We ran PBEsol on Ag2Al (Pmmn, #59) (-0.5% biaxial strain in the (001) plane) and found that its average volume per atom is 16 A^3/atom. We ran MACE-MPA-0 (machine-learned potential) on Sc2Ti2BiSb (Cmmm, #65) and found that its formation enthalpy is -0.6 eV atom⁻¹. When C6H4S4 (P-1) (at 1.5 GPa) is calculated with PBEsol+D3, the hole effective mass m_h* harmonically averaged over directions is 2.330 m₀. We ran PBEsol on VIrSi (P-62m, #189) and found that its formation enthalpy is -0.6 eV atom⁻¹. When ZnSiO3 (Ibam) (+2% uniaxial strain along [001]) is calculated with PET-OMat-S (machine-learned potential), the average volume per atom is 14 A^3/atom. When unstrained ZnSiO3 (C2/c) is measured, the volume is 11.05 Å³/atom (diffraction). When AgCdAlTe3 (Cm, #8) is calculated with PBEsol, the formation enthalpy is -0.3 eV atom⁻¹. We ran PBEsol on SrLa2PbO6 (R-3) and found that its calculated minimum vertical band gap is 2.867 eV. When NbMnGa (I4mm, #107) is calculated with AM05+SOC, the mean density of states in a window of roughly ±0.2 eV centred on E_F is 1.156 states/eV per atom, the highest spin moment of any atom is 0.072 μB and the highest atom-resolved orbital moment m_L in absolute value is 0.003 μB. We ran HSE06 on SrLiBi (P-6m2, #187) and found that its calculated electronic band gap is 0.6 eV. We ran LDA on SiTe2 (I4/mcm) and found that its average volume per atom is 26 A^3/atom. We ran PET-OMat-S (machine-learned potential) on RhIn2 (Pnma) (remark: doubtful: it relaxed to a cell whose proportions differ from the given one's by over 8%) and found that its Debye temperature Θ_D from the average sound velocity is 230.6 K. When CdZrSi2O7 (C2, #5) is calculated with MACE-MPA-0 (machine-learned potential), the average volume per atom is 13 A^3/atom.